Simulation summary

Experiment gives RuTi (Pm-3m) a volume of 14.42 Å³/atom (diffraction). Within SevenNet-0 (machine-learned potential), B2 RuTi [Pm-3m, cubic] is found to have a V/N of 14.7 Å³/atom.

Measurements on Sb (R-3m) find a volume of 30.14 Å³/atom (diffraction). A7 Sb was studied in AM05, where its V/N equals 30.8 Å³/atom.

As measured, NiGe (Pnma) has a volume of 13.40 Å³/atom (diffraction). orthorhombic NiGe [Pnma, orthorhombic] was studied in PET-OMat-S (machine-learned potential), where its V/N equals 13.6 Å³/atom.

Within DFT-r2SCAN, hexagonal YAuMg [P-62m, hexagonal] is found to have a V/N of 22.2 Å³/atom.

BaSrCl4 [P4/mmm] was studied in PET-OMat-S (machine-learned potential), where its V/N equals 31.5 Å³/atom.

Within DFT-PBEsol, triclinic TeSe₅ [P1, triclinic] is found to have a V/N of 25.1 Å³/atom.

Measurements on Fe (Fm-3m) find a volume of 11.89 Å³/atom (diffraction). fcc Fe was studied in EAM (force field), where its V/N equals 11.9 Å³/atom.

Within PET-OMat-S (machine-learned potential), PbSnSSe [R3m] is found to have a V/N of 27.5 Å³/atom.

trigonal Ge₂Sb₂Se₅ [P-3m1, trigonal] was studied in r2SCAN+rVV10, where its V/N equals 24.9 Å³/atom.

Nb5Se2S2 [C2/m] was studied in DFT-PBEsol, where its V/N equals 17.5 Å³/atom.

tetragonal TiNbRu₂ [P4/mmm, tetragonal] was studied in DFT-PBEsol, where its V/N equals 14.7 Å³/atom.

Within Stillinger-Weber (force field), orthorhombic Zn₃CdTe₂Se₂ [Fmm2, orthorhombic] is found to have a V/N of 26.8 Å³/atom.